Computed values

CsLu7S11 (No. 64); HSEsol; volume per atom 24.8 Å³ per atom [experimental value: volume = 25.13 Å³/atom (293 K, diffraction)]
La3S4 (No. 220); revPBE+D3; elastic constant C33 137 GPa; elastic constant C44 35.8 GPa; elastic constant C66 35.8 GPa
FeB-type titanium monoboride; PBE0; unit cell dimension a 6.069 angstrom; unit-cell parameter b 3.032 angstrom; cell parameter along the c axis 4.535 angstrom [experimental value: a = 6.14, c = 4.57 Å (polycrystal, Debye-Scherrer X-ray powder diffraction, on the paper's own axes)]
xenotime thulium orthophosphate; PBE0, Reuss's bound, as under hydrostatic pressure; bulk modulus K 151 GPa [experimental value: bulk modulus = 135 GPa (zircon, high-pressure powder XRD)]
garnet-type Al2Co3O12Si3; MS2; ΔE_f -2.37 eV/atom
Mg2GeSe4 (Pnma), on the r2SCAN structure; evGW0; calculated energy band gap 3.21 eV [experimental value: band gap = 2.02 eV (orthorhombic, single crystal)]
monazite-type lead chromate; r2SCAN meta-GGA; calculated energy band gap 2.07 eV [experimental value: band gap = 2.3 eV]
Ba2Cu3NaS5 (No. 12); DFT (PBEsol); unit cell dimension a 16.308 angstrom; unit-cell parameter b 5.449 angstrom; cell parameter along the c axis 10.247 angstrom; angle between the a and c axes 98.47 degrees
hexagonal magnesium diboride; HSE06+D3; ΔE_f -0.19 eV/atom [experimental value: formation enthalpy = -55.66 kJ/mol (calorimetry)]
B1 lanthanum monosulfide; RPBE; ω_TO(Γ) 241 cm^-1
γ-CsPbI3 (Pnma); BLYP; ΔE_f -1.10 eV/atom [experimental value: formation enthalpy = -538.9 kJ/mol, or -1.117 eV/atom (solution calorimetry in DMSO)]
farringtonite tribasic magnesium phosphate (No. 14); HSE06 hybrid DFT; unit cell dimension a 5.077 angstrom; unit-cell parameter b 8.245 angstrom; cell parameter along the c axis 8.860 angstrom; angle between the a and c axes 120.45 degrees [experimental value: a = 5.075, b = 8.236, c = 8.831 Å (powder XRD, on the paper's own axes)]
aluminum oxide chloride (No. 59); r2SCAN0; unit cell dimension a 3.132 angstrom; unit-cell parameter b 3.597 angstrom; cell parameter along the c axis 8.076 angstrom [experimental value: a = 3.61, b = 3.62, c = 7.67 Å (diffraction, on the paper's own axes)]
Cl3CsIn (No. 87); r2SCAN+D4; unit cell dimension a 16.982 angstrom; cell parameter along the c axis 11.045 angstrom
A-lanthanum(III) oxide; DFT (PBEsol); calculated energy band gap 3.77 eV [experimental value: band gap = 6.0 eV]
Er (P63/mmc); DFT-LDA; elastic constant C33 99.8 GPa; elastic constant C44 28.7 GPa; elastic constant C66 29.7 GPa [experimental value: C33 = 85.5 GPa (hcp, single crystal, 298 K), C44 = 27.53 GPa (hcp, 300 K)]
tetragonal barium peroxide (No. 139); r2SCAN0; volume per atom 16.4 Å³ per atom [experimental value: volume = 16.52 Å³/atom (diffraction)]
β-iron monoboride (No. 62); BEEF-vdW (remark: in its own antiferromagnetic order); net magnetic moment μ 0.00 μ_B/atom [experimental value: saturation moment per atom = 0.56 μB (FeB type, bulk magnetic measurements)]
phosphorus pentaselenide (No. 14); HSEsol; unit cell dimension a 6.933 angstrom; unit-cell parameter b 20.613 angstrom; cell parameter along the c axis 5.781 angstrom; angle between the a and c axes 114.02 degrees
rhombohedral Sb (R-3m); r2SCAN+D4; longitudinal elastic wave velocity 3.39 km s⁻¹; transverse sound velocity v_t 2.06 km s⁻¹; Debye temperature (Θ_D) 204 K [experimental value: longitudinal speed of sound = 3.14 km/s (298 K), transverse speed of sound = 1.73 km/s (293 K), Debye temperature = 200 K (calorimetric, heat capacity Debye fit)]
H2Mg7O16Si4 (No. 5); BLYP; volume per atom 9.8 Å³ per atom [experimental value: H2Mg7O16Si4 (Pmma): volume = 9.28 Å³/atom (diffraction)]
pyrite-type rhodium diselenide; HSEsol; ΔE_f -0.57 eV/atom
Hg3Te4Tl2 (No. 15), geometry from r2SCAN plus rVV10 nonlocal correlation; PBEsol with ACBN0's U's; calculated energy band gap 0.99 eV [experimental value: optical gap = 0.9 eV (at an unstated temperature)]
B2 RuZr; AM05; net magnetic moment μ 0.00 μ_B/atom
CaC2-type potassium dioxide; HSEsol; volume per atom 16.7 Å³ per atom [experimental value: volume = 18.16 Å³/atom (diffraction)]
Cs2HgSe2 (No. 55); MS2; unit cell dimension a 8.328 angstrom; unit-cell parameter b 10.445 angstrom; cell parameter along the c axis 4.790 angstrom [experimental value: a = 8.185, b = 10.33, c = 4.711 Å (100 K, diffraction, on the paper's own axes)]
Tl2O3 (Ia-3); r2SCANh; unit cell dimension a 10.545 angstrom [experimental value: a = 10.57 Å (D5_3 (bixbyite type))]
thortveitite-type Mn2P2O7 (C2/m); r2SCAN+rVV10 (remark: in its own antiferromagnetic order); net magnetic moment μ 0.00 μ_B/atom
rocksalt tantalum monocarbide; DFT-LDA; volume per atom 10.8 Å³ per atom [experimental value: volume = 11.04 Å³/atom (diffraction)]
wadeite-type potassium tetrasilicate; r2SCAN+rVV10; unit cell dimension a 6.582 angstrom; cell parameter along the c axis 9.516 angstrom [experimental value: a = 6.612, c = 9.51 Å (high-pressure phase K2SiSi3O9)]
lithium copper vanadate (No. 74); RPBE (remark: it relaxed far from the starting structure); high-frequency dielectric constant 5.13
n = 2 Ruddlesden–Popper O7Sr3Ti2; HSE06 hybrid DFT; calculated minimum direct band gap 3.76 eV